Simulation summary

Calculations on YPt₅Al₂ (I4/mmm, tetragonal) with DFT-r2SCAN yield a shear modulus of 74 GPa and a Young's modulus (Y) of 196 GPa.
Calculations on the (1 1 1) surface of Ca₂NiSi₃ (Fmmm, orthorhombic) (no spin) with DFT-r2SCAN yield a specific surface energy of 1.05 J/m^2.
With DFT-r2SCAN, we obtain for Fe2CoIr3 (Cmmm) a largest atomic magnetic moment of 3.22 Bohr magnetons, a magnetization of 0.00 T, an abs((N_↑ − N_↓)/(N_↑ + N_↓)) at E_F of 0.00 % and a magnetic energy difference ΔE = E_other − E_FM (lowest-energy other order) of -175 meV per magnetic atom.
With r2SCAN+U, we obtain for Ni₂SnO₄ (Cmmm, orthorhombic) a total magnetic moment per atom of 0.00 Bohr magnetons per atom.
With r2SCAN+rVV10, we obtain for Sc₃Se₅ (C2/m, monoclinic) a calculated density of 4.59 g/cm³ and a cohesive energy per atom of 5.08 eV per atom.
With r2SCAN+rVV10, we obtain for FeHfZrS5 (Pc) a total magnetic moment per atom of 0.00 Bohr magnetons per atom.
Calculations on Ag₂TeO₃ (silver(I) tellurite) (P2₁/c, monoclinic) with r2SCANh yield a total magnetic moment per atom of 0.00 Bohr magnetons per atom.
With DFT-r2SCAN, we obtain for LuIrO₄ (P2₁/c, monoclinic) a total magnetic moment per atom of 0.00 Bohr magnetons per atom.
Calculations on Cr₅HfNb₆Se₁₈ (P3̄1m, trigonal) with DFT-r2SCAN yield a ΔE_f of -1.00 eV per atom.
With r2SCAN+rVV10, we obtain for Cu₂PSe₄F (Fmm2, orthorhombic) a calculated E_g of 0.00 eV.
Calculations on LiReO4 (P42/mnm) with DFT-r2SCAN yield an average volume per atom of 25.9 Å^3/atom. As measured, LiReO4 (P-1) has a volume of 14.47 Å³/atom (diffraction).
Calculations on Hg3(BH4)2Te2 (P1) with r2SCAN+rVV10 yield an average volume per atom of 15.7 Å^3/atom.
With DFT-r2SCAN, we obtain for Na₄SrLa₃V₆W₂O₂₄ (C2, monoclinic) a ΔE_f of -2.82 eV per atom.
Calculations on Cu₂Hg₂SnO₅ (P1, triclinic) with r2SCAN+rVV10 yield a total magnetic moment per atom of 0.00 Bohr magnetons per atom.
Calculations on CdZn₃Si₄As₈ (P4̄, tetragonal) with DFT-HSE06 yield a ΔE_f of -0.24 eV per atom.
Calculations on FeIr₄Al₃ (P4/mmm, tetragonal) with DFT-r2SCAN yield a calculated density of 13.98 g/cm³, a formation energy ΔE_cp relative to the most competing phases of 9 meV/atom, a cohesive energy per atom of 6.32 eV per atom and a N(E_F) of 0.20 per eV per atom.